{"formula": "Zr2PdAu3", "sg": "P4mm", "case": "Cd substituting for Pd, 1 in 4", "xc": "r2SCAN+rVV10", "substitution energy [eV]": 1.71}
{"formula": "KNa2VSe4", "sg": "I-42m", "xc": "DFT-HSE06", "a-axis length [Å]": 7.470, "unit-cell parameter c [Å]": 8.560, "mass density [g/cm^3]": 3.142, "average nearest-neighbour interatomic distance [Å]": 2.581, "minimum nearest-neighbour distance [Å]": 2.268}
{"formula": "IrCuAl2", "sg": "Cmme", "case": "neutral Cu-on-Al antisite (Cu_Al) (14-fold site), 32 atoms per supercell, pure elements as reference", "xc": "DFT-PBEsol", "formation energy E_f [eV]": 1.42}
{"formula": "VRh2", "case": "thin (100)-oriented layer, thickness of about 10 Å, with substitution of the outermost Rh by Pt", "xc": "DFT-HSE06", "calculated band-gap energy [eV]": 0.00}
{"formula": "La2AlGa", "sg": "Cmcm", "xc": "r2SCAN+SOC", "electronic DOS in a window of about ±0.4 eV centered on the Fermi energy [states/eV per atom]": 0.577, "ΔE_mix vs. Cmcm LaAl and Cmcm LaGa [meV/atom]": -32.28}
{"formula": "Pt5NiP", "sg": "P4/mmm", "case": "Ni-site Cu (Cu_Ni), 1/4 substitution", "xc": "DFT-r2SCAN", "electronic DOS in a window of about ±0.4 eV centered on the Fermi energy [states/eV per atom]": 0.698, "spin polarization near the Fermi level [%]": -24.52, "largest atomic spin magnetic moment [μB]": 1.270}
{"formula": "RhPt2B", "sg": "Pmmn", "case": "neutral Rh-site vacancy (V_Rh), 32 atoms per supercell, pure elements as reference", "xc": "BEEF-vdW", "remark": "doubtful: it includes the strain energy of another functional's geometry", "formation energy E_f [eV]": 0.92}
{"formula": "ZrAsS", "sg": "C2/m", "case": "neutral Zr vacancy, 30-atom cell", "xc": "DFT-r2SCAN", "electronic DOS in a window of about ±0.4 eV centered on the Fermi energy [states/eV per atom]": 0.260}
{"formula": "Zr2TiO6", "sg": "P4_2/mnm", "case": "(100)-oriented surface, film thickness 9.5 Å", "xc": "DFT-PBEsol", "surface energy σ [J/m²]": 1.03}
{"formula": "Sr2O5I", "sg": "C2", "case": "(100)-oriented surface, film thickness 9.1 Å", "xc": "DFT-r2SCAN", "work function φ [eV]": 3.83}
{"formula": "ZrTiPd14", "sg": "P4/mmm", "case": "neutral Pd vacancy (site 1 of 5), 32-atom cell, from the pure elements", "xc": "r2SCAN-L", "remark": "doubtful: it includes the strain energy of another functional's geometry", "formation energy E_f [eV]": 1.20}
{"formula": "CdHgSSe", "sg": "Cm", "xc": "DFT (LDA)", "remark": "doubtful: it includes the strain energy of another functional's geometry", "ΔE_mix vs. R3m Hg2SSe and R3m Cd2SSe [meV/atom]": 1.087}
{"formula": "FrCuAs", "sg": "C2/m", "xc": "r2SCAN+SOC", "remark": "doubtful: it includes the strain energy of another functional's geometry", "formation energy per atom [eV atom⁻¹]": -0.34}
{"formula": "Sr2ZrSnO6", "sg": "C2/m", "case": "neutral Sr-site vacancy (V_Sr), 30-site supercell", "xc": "r2SCAN+D3(BJ)-ATM", "total spin magnetic moment of the cell [μB]": 2, "largest atomic spin magnetic moment [μB]": 0.228}
{"formula": "BZrN2Cl", "sg": "I-4m2", "xc": "DFT-r2SCAN", "electron effective mass m* [m₀]": 1.29}
{"formula": "Co2Ni4CuPt3", "sg": "C2", "xc": "PET-OMat-S (machine-learned potential)", "V/N [A^3/atom]": 12.5}
{"formula": "CoPtNi3Al3", "sg": "P4mm", "xc": "DFT-PBEsol", "V/N [A^3/atom]": 11.8}
{"formula": "ScGa2AlN4", "sg": "Cmmm", "case": "neutral Sc-site vacancy (V_Sc), 32 atoms per supercell, pure elements as reference", "xc": "DFT-HSE06", "remark": "doubtful: it includes the strain energy of another functional's geometry", "formation energy E_f [eV]": 10.35}
{"formula": "V2O5 (vanadium(V) oxide)", "sg": "C2/m", "case": "O-site Cl (Cl_O) (3-fold site), 1/20 substitution", "xc": "DFT-HSE06", "calculated largest spacing between adjacent energy levels near the Fermi level [eV]": 1.624, "calculated energy of the lowest unoccupied state relative to the highest occupied state [eV]": 1.589, "total spin magnetic moment of the cell [μB]": 1, "largest atomic spin magnetic moment [μB]": 0.840, "measured": "undoped V2O5 (Pmmn): optical gap 2.31 eV (powder, diffuse reflectance)"}
{"formula": "Ti4CSb2", "sg": "I4/mmm", "case": "(001)-oriented surface, film thickness 7.0 Å", "xc": "DFT-r2SCAN", "surface energy σ [J/m²]": 0.71}
{"formula": "MnAu2Zn", "sg": "Fm-3m", "xc": "DFT-r2SCAN", "V/N [A^3/atom]": 16.0}
{"formula": "CuGaTe2 (copper gallium telluride)", "case": "thin (110)-oriented layer, ≈8-Å-thick layer", "xc": "DFT-PBEsol", "a-axis length [Å]": 7.327, "b lattice parameter [Å]": 7.327, "average nearest-neighbour interatomic distance [Å]": 2.531, "z_max − z_min of the atomic positions [Å]": 6.992}
{"formula": "As2S2Se", "case": "As-site Zn (Zn_As) (site 2 of 2) in a sheet, 1/8 substitution", "xc": "r2SCAN+rVV10", "total spin magnetic moment of the cell [μB]": 1, "largest atomic spin magnetic moment [μB]": 0.220}
{"formula": "L12 Fe3Ge", "case": "Fe-site Nb (Nb_Fe), 1/24 substitution", "xc": "DFT-r2SCAN", "a-axis length [Å]": 3.689, "mean distance between the dopant and its 12 nearest neighbours [Å]": 2.678, "volume change per atom [%]": 1.810}
{"formula": "PdCu6", "sg": "R-3m", "case": "Cu-site Ag (Ag_Cu) (site 3 of 3), 1/24 substitution", "xc": "rMS-RPBEl", "electronic DOS in a window of about ±0.4 eV centered on the Fermi energy [states/eV per atom]": 0.303}
{"formula": "Zr6RuTe2", "sg": "P31m", "case": "Br substituting for Te, 1 in 6", "xc": "r2SCAN+D3(BJ)-ATM", "electronic DOS in a window of about ±0.4 eV centered on the Fermi energy [states/eV per atom]": 0.735}
{"formula": "La3GeN", "case": "thin (100)-oriented layer, roughly 10 angstroms thick, using the ordered phase's crystallographic axes", "xc": "DFT-PBEsol", "electronic DOS in a window of about ±0.2 eV centered on the Fermi energy [states/eV per atom]": 0.803}
{"formula": "CaCu2Ge", "sg": "P6_3/mmc", "case": "(10-10)-oriented surface, film thickness 3.6 Å", "xc": "DFT-PBEsol", "surface energy σ [J/m²]": 1.38}
{"formula": "Ca3Mg2In2", "case": "thin (001)-oriented layer, roughly 10 angstroms thick, using the ordered phase's crystallographic axes", "xc": "HSEsol", "electronic DOS in a window of about ±0.2 eV centered on the Fermi energy [states/eV per atom]": 0.482}
{"formula": "Ti2VO6", "sg": "Pnnm", "case": "(100)-oriented surface, film thickness 9.3 Å", "xc": "DFT-PBEsol", "magnetic moment per atom [Bohr magnetons per atom]": 0.11}
{"formula": "Hf2TiTaS2Te5Se", "sg": "Pm", "xc": "mBEEF", "electronic DOS in a window of about ±0.4 eV centered on the Fermi energy [states/eV per atom]": 0.415}
{"formula": "PdAl5", "sg": "I4/mcm", "xc": "DFT-PBEsol", "electronic DOS in a window of about ±0.4 eV centered on the Fermi energy [states/eV per atom]": 0.278}